{"formula": "orthorhombic chlorine nitrate", "sg": "Cmc21", "xc": "rev-vdW-DF2", "average volume per atom [A^3/atom]": 16.3}
{"formula": "orthorhombic CsAuTiTeSe2", "sg": "Cmcm", "xc": "r2SCAN+rVV10", "mass per unit volume [g/cm³]": 6.46, "energy relative to competing phases [meV/atom]": 144, "cohesive energy [eV atom⁻¹]": 3.81, "electronic DOS g(EF) [per eV per atom]": 0.12}
{"formula": "monoclinic Sr2CaBr6", "sg": "P21/c", "xc": "r2SCAN+rVV10", "mass per unit volume [g/cm³]": 4.02, "energy relative to competing phases [meV/atom]": 15, "cohesive energy [eV atom⁻¹]": 4.02}
{"formula": "SrNiAl4Si2", "sg": "P4/mmm", "xc": "r²SCAN", "calculated VBM–CBM gap [eV]": 0.00}
{"formula": "antiperovskite Mg3AsN", "xc": "diffusion Monte Carlo on cohesion (with LDA's fixed nodes)", "DMC cohesive energy [eV atom⁻¹]": 3.30}
{"formula": "tetragonal lutetium tungstate", "sg": "P-4m2", "xc": "GGA-PBE", "E_form [eV atom⁻¹]": -2.56}
{"formula": "Re3S2Cl5", "sg": "I-4", "xc": "GGA-PBE", "average volume per atom [A^3/atom]": 35.2}
{"formula": "tetragonal Mn3Rh4Al", "sg": "P4/mmm", "xc": "r²SCAN", "mass per unit volume [g/cm³]": 9.09, "energy relative to competing phases [meV/atom]": 3, "cohesive energy [eV atom⁻¹]": 5.01, "electronic DOS g(EF) [per eV per atom]": 0.66}
{"formula": "Co3Pd", "sg": "P63/mmc", "xc": "r²SCAN", "mass per unit volume [g/cm³]": 9.89, "energy relative to competing phases [meV/atom]": 24, "cohesive energy [eV atom⁻¹]": 4.56, "electronic DOS g(EF) [per eV per atom]": 0.44}
{"formula": "LiInCr4O8", "sg": "F-43m", "xc": "r2SCAN+U", "E_form [eV atom⁻¹]": -2.31}
{"formula": "orthorhombic Cs2VP2", "sg": "Ibam", "xc": "HSE", "maximum atomic magnetic moment μ_max [μ_B]": 1.40, "magnetization [T]": 0.00}
{"formula": "CsNaH2", "sg": "P4/nmm", "xc": "HSE", "calculated Eg (direct) [eV]": 4.05}
{"formula": "KAgNi2F6", "sg": "Pmc21", "xc": "r2SCAN+U", "average volume per atom [A^3/atom]": 12.5}
{"formula": "Cr4Sb3AsO16", "sg": "Fmmm", "xc": "r2SCAN+U", "calculated VBM–CBM gap [eV]": 1.70}
{"formula": "monoclinic Rb9Te10", "sg": "P2/m", "xc": "r2SCAN+rVV10", "mass per unit volume [g/cm³]": 4.50, "energy relative to competing phases [meV/atom]": 47, "cohesive energy [eV atom⁻¹]": 2.66, "electronic DOS g(EF) [per eV per atom]": 0.40}
{"formula": "tetragonal CsAgF3", "sg": "I4/mcm", "xc": "r²SCAN", "mass per unit volume [g/cm³]": 5.53, "energy relative to competing phases [meV/atom]": -40, "cohesive energy [eV atom⁻¹]": 3.32}
{"formula": "triclinic Cu9O8", "sg": "P-1", "case": "species: O2, start: crystal", "xc": "r²SCAN", "first-step gravimetric O2 capacity [%]": 2.3}
{"formula": "CaLu2O4", "sg": "Cmcm", "expt.": "CaLu2O4 (Pnma): volume 13.29 Å³/atom (diffraction)", "xc": "r²SCAN", "average volume per atom [A^3/atom]": 13.3}
{"formula": "tetragonal HfAuAl", "sg": "P4122", "case": "without spin polarization", "xc": "r²SCAN", "calculated VBM–CBM gap [eV]": 0.00}
{"formula": "tetragonal lithium antimony hexafluoride", "sg": "P42/m", "xc": "GGA-PBE", "E_form [eV atom⁻¹]": -2.49}
{"formula": "cubic LiCrSe2", "sg": "Fd-3m", "xc": "r²SCAN", "magnetization M [μB/atom]": 0.75}
{"formula": "orthorhombic CdPoO3", "sg": "Pna21", "xc": "r2SCAN+rVV10", "mass per unit volume [g/cm³]": 8.67, "energy relative to competing phases [meV/atom]": -12, "cohesive energy [eV atom⁻¹]": 3.70}
{"formula": "triclinic LiSClO3", "sg": "P1", "xc": "r²SCAN", "mass per unit volume [g/cm³]": 1.77, "energy relative to competing phases [meV/atom]": 9, "cohesive energy [eV atom⁻¹]": 3.92}
{"formula": "trigonal Ba3Ni2O4(PO4)2", "sg": "P-3m1", "xc": "r2SCAN+U", "E_form [eV atom⁻¹]": -2.43}
{"formula": "monoclinic Y5Co2", "sg": "C2/c", "xc": "GGA-PBE", "magnetization M [μB/atom]": 0.00}
{"formula": "tetragonal Na2MnSnSe4", "sg": "I-4", "xc": "HSE", "calculated VBM–CBM gap [eV]": 2.34}
{"formula": "orthorhombic Cu2OF2", "sg": "Fddd", "xc": "r²SCAN", "spin polarisation of the current along its most favourable direction [%]": 0.0, "maximum altermagnetic spin splitting [eV]": 0.00, "avg. altermagnetic splitting ΔE_avg [eV]": 0.000, "energy of the lowest non-altermagnetic order relative to the lowest altermagnetic order [meV per magnetic atom]": -7.6}
{"formula": "hexagonal Hf9Os4Si", "sg": "P63/mmc", "xc": "r²SCAN", "first-step gravimetric F2 capacity [%]": 9.5}
{"formula": "hexagonal RbCuSe", "sg": "P63/mmc", "xc": "GGA-PBE", "mass per unit volume [g/cm³]": 4.67, "energy relative to competing phases [meV/atom]": -5, "cohesive energy [eV atom⁻¹]": 2.96}
{"formula": "FeSi4P4", "sg": "P1", "xc": "GGA-PBE", "average volume per atom [A^3/atom]": 16.1}
{"formula": "trigonal NaAcF4", "sg": "P3", "xc": "r²SCAN", "mass per unit volume [g/cm³]": 6.04, "energy relative to competing phases [meV/atom]": 33, "cohesive energy [eV atom⁻¹]": 5.36}
{"formula": "monoclinic BiMoI4Br2", "sg": "C2", "xc": "r2SCAN+rVV10", "mass per unit volume [g/cm³]": 4.09, "cohesive energy [eV atom⁻¹]": 2.66}